How well do first-principles methods describe C12H20 (P-1)?

Volume. Calculations give 7.16 Å³/atom with r2SCAN+rVV10. Experiment gives 7.64 Å³/atom (150 K, diffraction) and 7.89 Å³/atom (2 K, diffraction).